## MgNi₆As₄ [P-6m2]
DFT-r2SCAN results
remark: doubtful: it includes the strain energy of another functional's geometry
enthalpy of formation: -0.3 eV per atom

## B1 LiCl
DFT-PBEsol results
average volume per atom: 16 A^3/atom
observed: volume 17.00 Å³/atom (diffraction)

## VCrB₈ [Pmn2₁], 8 GPa
DFT-PBEsol results
calculated band gap: 0.0 eV

## GaAlAs2 [Cm]
MACE-MPA-0 (machine-learned potential) results
enthalpy of formation: -0.4 eV per atom

## VMoCo₈ [P4/m]
DFT-PBEsol results
average volume per atom: 11 A^3/atom

## body-centered tetragonal NbO₂ [I4₁/a], (001)-plane biaxial strain: -1%
DFT-HSE06 results
calculated minimum vertical band gap: 1.606 eV
energy relative to the unstrained structure: 2.972 meV per atom
avg. in-plane stress (+ = tension): -4.008 GPa

## MoSi2-type Cr₂Al, uniaxially strained by -1% along [100]
r²SCAN+rVV10 results
electronic density of states near the Fermi level (within about 0.2 eV): 0.778 states/eV per atom
average band velocity magnitude at E_F: 3.032 10⁵ m/s
energy relative to the unstrained structure: 1.211 meV per atom
applied uniaxial stress (σ > 0 for tension): -3.252 GPa

## CsVF6 [F-43m]
optPBE-vdW results
calculated band gap: 3.2 eV

## In₈AlGaAs₁₀ [Cm], uniaxially strained by -2% along [010]
DFT-r2SCAN results
calculated minimum vertical band gap: 0.304 eV

## TiTaFeCo [F-43m]
DFT-r2SCAN results
lowest optical phonon frequency at Γ (imaginary shown as negative): 195.5 1/cm

## CS2 [Cmce], at 1 GPa
r²SCAN+D4 results
average volume per atom: 23 A^3/atom

## RuCu₂O₅ [I4mm], (001)-plane biaxial strain: -1.6%
rev-vdW-DF2 results
electronic density of states near the Fermi level (within about 0.2 eV): 0.224 states/eV per atom
energy relative to the unstrained structure: 5.850 meV per atom
avg. in-plane stress (+ = tension): -3.512 GPa

## Gd₂Mn₂O₇ [C2/m]
DFT-PBEsol results
enthalpy of formation: -2.4 eV per atom

## NbPtNi₂Al₄ [R3m]
DFT-HSE06 results
average volume per atom: 14 A^3/atom

## Sr₂CoWO₆ [Fm-3m], (001)-plane biaxial strain: -0.8%
DFT-PBEsol results
density: 7.085 g/cm³
mean nearest-neighbour distance: 2.093 angstrom
d_min(Sr–first shell): 2.758 angstrom
longest Sr bond length in the first coordination shell: 2.780 angstrom
out-of-plane strain ε_⊥ for the (001) orientation: 0.777 %

## Al2B4N3As3 [Amm2]
DFT (LDA) results
harmonic average of the effective mass of holes over crystal directions: 0.357 m_0

## La₃Cu₂Sn₄ [C2/m], with the lattice vectors of La₃Au₂Sn₄
r²SCAN+rVV10 results
electronic density of states near the Fermi level (within about 0.2 eV): 0.412 states/eV per atom

## BaSrBi₄O₈ [Cm]
r²SCAN+D3(BJ) results
conduction-band effective mass: 0.46 m_0

## Ru4NiSi5 [C2/m]
DFT-r2SCAN results
remark: without LO-TO splitting
top zone-centre optical mode: 353 1/cm

## LuTl₃ [Pm-3m]
r²SCAN+rVV10 results
average volume per atom: 25 A^3/atom
observed: volume 24.94 Å³/atom (diffraction)

## Ba₄AsO₆ [R-3c]
DFT-HSE06 results
calculated band gap: 0.0 eV

## SrLaAgZn [Pm], Pm order with 50% unlike pairs
DFT-HSE06 results
remark: doubtful: it includes the strain energy of another functional's geometry
energy relative to the ordered Amm2 structure: 0.563 meV per atom

## EuNiCu2 [R3m]
DFT-HSE06 results
net spin moment: 1.8 μB per atom

## Ge3Si3N8 [R3], +1.5% biaxial strain in the (0001) plane
DFT-PBEsol results
energy relative to the unstrained structure: 7.275 meV per atom
avg. in-plane stress (+ = tension): 7.392 GPa

## FePd4Mn4 [C2/m]
DFT-HSE06 results
remark: not the ground state
electronic density of states near the Fermi level (within about 0.2 eV): 0.326 states/eV per atom
near-E_F spin polarization: -27.24 %
largest atomic spin magnetic moment: 4.283 Bohr magnetons

## ordered MgS₀.₂₅Te₀.₇₅ [P3m1]
PET-OMat-S (machine-learned potential) results
elastic stiffness coefficient c44: 10.45 GPa
ν (Hill average): 0.353
polycrystalline longitudinal sound velocity: 3.957 km s⁻¹
transverse sound velocity v_t of the polycrystalline aggregate: 1.886 km s⁻¹
Debye temperature from elastic wave velocities: 200.2 K

## ordered Hf₀.₂Zr₀.₈N [I4/mmm], (001)-plane biaxial strain: -2.4%
PET-MAD-S 1.6 (machine-learned potential) results
average volume per atom: 12 A^3/atom

## AuTaH₆ [R-3m]
DFT-PBEsol results
calculated band gap: 0.0 eV

## Ga₂SiGeO₆ [P31m], 6 GPa
DSH results
calculated band gap: 6.5 eV

## Ti₂CrPt [Ama2]
r²SCAN+rVV10 results
remark: not the ground state; doubtful
net spin moment: 0.3 μB per atom

## FePt₃Ni₁₂ [P4/mmm]
MACE-MPA-0 (machine-learned potential) results
lowest optical phonon frequency at Γ (imaginary shown as negative): 66.66 1/cm

## C₁₄H₈Se₂ [P2₁/c], (100)-plane biaxial strain: +1%
rVV10 results
energy relative to the unstrained structure: 0.190 meV per atom
avg. in-plane stress (+ = tension): 0.228 GPa